Calculated properties

At the r2SCAN meta-GGA level, Pr2ScMoO6 (P21/c) (remark: 4f moments left out) shows a largest atomic moment of 1.61 μB, a magnetisation of 0.00 T and a lead of parallel spins over the best other order of -13 meV per magnetic atom.
At the GGA-PBE level, TaS2Cl2 (C2/m, #12) shows a net moment of 0.00 μB/atom.
At the HSE06 hybrid DFT level, RbTlBr3 (P4/mmm, #123) shows a computed band gap of 2.97 eV.
At the GGA-PBE level, Mn5Rh7Te2 (R-3m, #166) shows a net moment of 0.00 μB/atom.
According to r2SCAN+rVV10, Tl2ZnBr4 (P2_1/m, #11) has a computed band gap of 3.65 eV.
At the r2SCAN+rVV10 level, wurtzite HgTe (P63mc) shows a volume of 34.8 Å³/atom. In the lab, HgTe (F-43m) shows a volume of 33.85 Å³/atom (diffraction).
At the r2SCAN meta-GGA level, EuHBr (P4/nmm) shows a density of 6.21 g/cm³, an energy above competing phases of -36 meV/atom and a cohesive energy of 3.51 eV/atom.
At the HSE06 hybrid DFT level, GaS (Pnnm) shows a computed band gap of 2.65 eV. In the lab, GaS (P63/mmc) shows a band gap of 2.5 eV.